DFT results

Q: What does RPBE give for TiNbMo2 in Imm2?
A: The DOS within ~0.2 eV of E_F is 0.912 states/eV per atom and the mean Fermi velocity ⟨v_F⟩ is 4.105 10⁵ m/s.

Task: estimate the PW91 result for PbSiSb2 in R3m.
Answer: DOS within ~0.2 eV of E_F 0.413 states/eV per atom and mean Fermi velocity ⟨v_F⟩ 6.383 10⁵ m/s

Q: What does DFT-r2SCAN give for niobium tungsten oxide (NbWO4) in #119?
A: The DOS within ~0.2 eV of E_F is 0.235 states/eV per atom.

Task: estimate the rev-vdW-DF2 result for vanadium lead sulfide (VPbS2) in #194 (ε_biax = -2% in the (11-20) plane) (remark: doubtful).
Answer: DOS within ~0.2 eV of E_F 0.339 states/eV per atom

Task: estimate the DFT-PBEsol result for zirconium aluminum bismuth telluride (Zr2AlBiTe2) in #115 (remark: doubtful).
Answer: DOS within ~0.2 eV of E_F 0.233 states/eV per atom

Task: estimate the optB88-vdW result for AuAg7InSn in Pm (+0.8% uniaxial strain along [001]).
Answer: DOS within ~0.2 eV of E_F 0.309 states/eV per atom

Task: estimate the DFT-r2SCAN result for cobalt boride (Co2B) in #140.
Answer: DOS within ~0.2 eV of E_F 0.599 states/eV per atom, spin polarization around the Fermi energy -67.53 % and maximum local spin moment 1.431 μB
Measurements on it find an ordered moment of 0.8 μB (tetragonal CuAl2-type, for Co).

Task: estimate the LDA (VWN) result for the Mn-Ir-Pd compound Mn6IrPd in #187 (+1.6% strain applied along the [0001] axis).
Answer: DOS within ~0.2 eV of E_F 0.798 states/eV per atom

Task: estimate the DFT-PBE result for Pt2Mo-type MoNi2 ((001)-plane biaxial strain: +2%, cell clamped out of plane).
Answer: DOS within ~0.2 eV of E_F 0.773 states/eV per atom, mean Fermi velocity ⟨v_F⟩ 3.682 10⁵ m/s, energy relative to the unstrained structure 16.29 meV atom⁻¹ and avg. in-plane stress (+ = tension) 10.17 GPa

Task: estimate the RPBE+D3 result for Be2Si in Fm-3m (+1% biaxial strain in the (001) plane, other dimensions held).
Answer: DOS within ~0.2 eV of E_F 0.137 states/eV per atom, energy relative to the unstrained structure 1.543 meV atom⁻¹ and avg. in-plane stress (+ = tension) 2.042 GPa

Q: What does optB88-vdW give for Ti2CN in #166?
A: The DOS within ~0.2 eV of E_F is 0.323 states/eV per atom and the mean Fermi velocity ⟨v_F⟩ is 6.110 10⁵ m/s.

Task: estimate the WC result for C54 TiSi2 in Fddd (+1.5% biaxial strain in the (001) plane).
Answer: DOS within ~0.2 eV of E_F 0.365 states/eV per atom, energy relative to the unstrained structure 6.429 meV atom⁻¹ and avg. in-plane stress (+ = tension) 4.684 GPa